Calculated properties

compound & symmetry & functional & volume [Å³/atom] & expt. \\
\hline
cubic Sn₃SiGe₄ & No. 215 & GGA-PBEsol & 26.5 & - \\
AlPb & P4/mmm & EAM (force field) & 24.6 & - \\
LaYO3 & P3m1 & GGA-PBE & 15.2 & - \\
bcc Co & - & PET-OMat-S (machine-learned potential) & 11.0 & Co (Fm-3m): volume 11.13 Å³/atom (291 K, diffraction) \\
cubic MgZn₃Se₄ & No. 221 & PET-OMat-S (machine-learned potential) & 19.8 & - \\
tetragonal BaSnHf₂O₆ & No. 123 & r²SCAN & 14.1 & - \\
B1 PbS & - & r²SCAN & 26.5 & volume 26.06 Å³/atom (250 K, diffraction) \\
monoclinic SnSi₅Ge₆ & No. 8 & GGA-PBE & 23.3 & - \\
Nb2CN & P3m1 & PET-OMat-S (machine-learned potential) & 14.0 & - \\
TaNb2W3C5 & Cm & r²SCAN & 11.7 & - \\
trigonal ScGaN₂ & No. 156 & GGA-PBEsol & 12.8 & - \\
trigonal InGaSb₂ & No. 156 & MACE-MPA-0 (machine-learned potential) & 32.9 & - \\